hexagonal Ti3C2As [P63/mmc, no. 194], -1% biaxial strain parallel to (10-10)
functional: PET-OMAD-S (machine-learned potential)
mean atomic volume: 12 Å³/atom

SrMgPd4Sn2 [R-3m]
functional: SevenNet-l3i5 (machine-learned potential)
mean atomic volume: 21 Å³/atom

monoclinic intermetallic TiWCoCu [Pm, no. 6]
functional: GGA-PBEsol
mean atomic volume: 13 Å³/atom

monoclinic Ti2TaS2Se4 [Cm, no. 8]
functional: r²SCAN+D3(BJ)
mean atomic volume: 21 Å³/atom

rhombohedral CuFeSb2O6 [R3, no. 146]
functional: PET-OMat-S (machine-learned potential)
mean atomic volume: 14 Å³/atom

zinc-blende ZnS [F-43m, no. 216]
functional: r²SCAN
mean atomic volume: 20 Å³/atom
experimental value: volume = 19.84 Å³/atom (diffraction)

monoclinic manganese iron boride MnFe3B4 [Cm, no. 8]
functional: MACE-MPA-0 (machine-learned potential)
mean atomic volume: 8 Å³/atom

Nb2AuAl [I4/mmm]
functional: rSCAN
mean atomic volume: 17 Å³/atom

tetragonal intermetallic Nb2Ta5 [I4/mmm, no. 139]
functional: r²SCAN
mean atomic volume: 18 Å³/atom

TaFe4Au [F-43m]
functional: GGA-PBEsol
mean atomic volume: 13 Å³/atom

monoclinic ruthenium oxide RuO4 [C2/c, no. 15], under an applied pressure of 6 GPa
functional: PET-MAD-S 1.6+D3(BJ) (machine-learned potential)
mean atomic volume: 12 Å³/atom

tetragonal gallium tin telluride Ga2SnTe [I-42d, no. 122], +3% uniaxial strain parallel to [100]
functional: GGA-PBEsol
mean atomic volume: 30 Å³/atom

cubic titanium rhodium bismuth arsenide Ti4Rh4Bi3As [P-43m, no. 215]
functional: GGA-PBEsol
mean atomic volume: 19 Å³/atom

trigonal intermetallic Ni2Cu [P-3m1, no. 164]
functional: PET-OMat-S (machine-learned potential)
mean atomic volume: 11 Å³/atom

cubic intermetallic MgHfCo2 [Fm-3m, no. 225]
functional: DFT-LDA
mean atomic volume: 13 Å³/atom

orthorhombic niobium molybdenum oxide Nb2MoO8 [Cmm2, no. 35], -3.6% uniaxial strain parallel to [010]
functional: PET-MAD-S 1.6 (machine-learned potential)
mean atomic volume: 14 Å³/atom